Calculated properties

With optB88-vdW, we obtain for Ba4Cu3Ge20 (Pm-3n) a unit-cell parameter a of 10.781 Å. In experiments on it, a = 10.676 Å (diffraction).
Calculations on perovskite barium zirconium sulfide with HSEsol yield a ΔH_f of -2.08 eV per atom.
Calculations on Mn3Sn (P63/mmc, No. 194) with B3LYP yield a spin contribution to the Mn magnetic moment of 4.26 μ_B. Experiment gives Mn3Sn (P63/mmc) an ordered moment of 3 μB (hexagonal, AB-stacked breathing kagome, for Mn, neutron diffraction).
With optB86b-vdW, we obtain for RuGa2 (Fddd) a V/N of 14.2 Å3/atom.